DFT results

- 1T-Sc2CCl2: DFT (r2SCAN) optical dielectric constant 6.73
- delafossite AgScO2 (R-3m): hybrid DFT (HSE06) (remark: without LO-TO splitting) highest Γ-point phonon frequency 643 cm-1
- monoclinic NaNH2 (C2, No. 5): r²SCAN+D3 ΔE_f -0.43 eV atom⁻¹; vs experimental value: NaNH2 (Fddd): formation enthalpy = -123.8 kJ/mol, or -0.3208 eV/atom (298.15 K)
- monoclinic Bi2Te3 (C2/m, No. 12): DFT (r2SCAN) ε_∞ (r2SCAN) 21.11; vs experimental value: Bi2Te3 (R-3m): electronic permittivity = 50 (single crystal, along c, infrared optics)
- orthorhombic Li2KBr3 (Cmc21, No. 36): DFT (r2SCAN) low-frequency dielectric constant 4.8
- orthorhombic SnSr4Si3 (Pmm2, No. 25): PBEsol with the coupling to phonons Sommerfeld coefficient 8.83 mJ/(mol K²)
- tetragonal ZnLiCsSe2 (I-4m2, No. 119): r²SCAN+rVV10 magnetic moment per atom 0.00 μB per atom
- hexagonal PbCaSr (P63/mmc, No. 194): DFT (r2SCAN) mass density 5.41 g cm⁻³, ΔE vs. competing phases 66 meV/atom, cohesive energy (E_coh) 2.93 eV atom⁻¹, electronic DOS g(E_F) 0.08 per eV per atom
- tetragonal AlKTe2 (I4/mcm, No. 140): DD-RSH-CAM with spin-orbit coupling calculated energy gap 2.69 eV
- tetragonal SnIn2Yb (P4/mmm, No. 123): DFT (r2SCAN) ρ(300 K) 13.1 micro-ohm cm
- trigonal UTl2O4 (P-3m1, No. 164): hybrid DFT (HSE06) calculated smallest direct band-gap energy E_g,dir 3.18 eV
- hexagonal AgMnLi2B4 (P-6m2, No. 187): r²SCAN+rVV10 ΔE_f -0.25 eV atom⁻¹
- rhombohedral ScCl2 (R3m, No. 160): DFT-PBEsol ΔE_f -2.02 eV atom⁻¹
- HgSiO3 (R-3): DFT (r2SCAN) electron band mass 0.22 mₑ
- hexagonal ScSiB (P-6m2, No. 187): PBEsol, Reuss's bound at 300 K PBEsol Reuss bulk modulus K_R at 300 K 136 GPa
- monoclinic La3GeI5 (P21/m, No. 11): DFT (r2SCAN) electron band mass 0.41 mₑ
- cubic YB6 (Pm-3m, No. 221): DFT-PBEsol mass density 3.77 g cm⁻³, electronic DOS g(E_F) 0.12 per eV per atom; vs experimental value: density = 3.64 g/cm³ (CaB6 type, prepared by boron carbide method)
- orthorhombic Pt2CoCaSi2 (Cmmm, No. 65): DFT (r2SCAN) mass density 9.71 g cm⁻³, ΔE vs. competing phases 53 meV/atom, cohesive energy (E_coh) 5.41 eV atom⁻¹, electronic DOS g(E_F) 0.35 per eV per atom
- AcPdSn (Pnma): PBEsol, at 300 K with vibrations atomic volume at 300 K with phonon contributions (PBEsol) 25.58 Å3/atom
- tetragonal InPd5P (P4/mmm, No. 123): DFT-PBEsol ΔE_f -0.61 eV atom⁻¹
- monoclinic La2NBr3 (C2/c, No. 15): DFT (r2SCAN) ΔE_f -2.22 eV atom⁻¹
- K4H3(OH) (Cm): rev-vdW-DF2 ΔE vs. competing phases 10 meV/atom
- trigonal Ba2N (P-3m1, No. 164): DFT (r2SCAN) ΔE_f -0.59 eV atom⁻¹
- CsCl-type HgLa (Pm-3m, No. 221): DFT (r2SCAN) mass density 9.53 g cm⁻³, cohesive energy (E_coh) 2.78 eV atom⁻¹, electronic DOS g(E_F) 1.06 per eV per atom
- FeSbS (P21/c): DFT (r2SCAN) mass density 7.06 g cm⁻³, ΔE vs. competing phases 114 meV/atom, cohesive energy (E_coh) 3.64 eV atom⁻¹; vs experimental value: density = 6.72 g/cm³ (gudmundite)
- rhombohedral Y5S4 (R-3m, No. 166): DFT (r2SCAN) ΔE_f -2.00 eV atom⁻¹
- triclinic Si2P4O3F2 (P-1, No. 2): r²SCAN+rVV10 calculated Kane energy E_P of the lowest direct interband transition 1.74 eV
- hexagonal InGaO3 (P63/mmc): r²SCAN with independent particles and HSE06's gap, at long wavelengths Δn(ω→0) in the IPA 0.022, n(0) (IPA) 1.94
- tetragonal Ag2Na2KCl5 (I4/mmm, No. 139): DFT-PBEsol atomic volume 22.6 Å3/atom
- trigonal CdTl2As2Te5 (P3m1, No. 156): hybrid DFT (HSE06) calculated energy gap 0.54 eV
- orthorhombic Ta2BaS4 (Pmm2, No. 25): r²SCAN+rVV10 with independent particles and HSE06's gap high-frequency dielectric constant ε_∞ in the independent-particle approximation 10.60, polarization-dependent absorption edge shift 0.12 eV, theoretical maximum solar cell efficiency for a film 500 nm thick 21.4 %, absorption coefficient at 589 nm 25.82 per μm
- chalcopyrite LiGaTe2 (I-42d), carriers: holes: PBEsol, with HSE06's band energies full-matrix-element hole mobility along the axis where it is largest 180 cm²/Vs, μ_h ⊥ c (tetragonal, trigonal or hexagonal) 130 cm²/Vs, hole mobility μ_h along the tetragonal, trigonal or hexagonal c axis 180 cm²/Vs, hole mobility weighted by the density-of-states effective mass to the power 3/2 44 cm²/Vs, hole transport lifetime τ_tr 42 fs, thermopower magnitude at a hole density of 10¹⁸ cm⁻³ from the same model 360 uV/K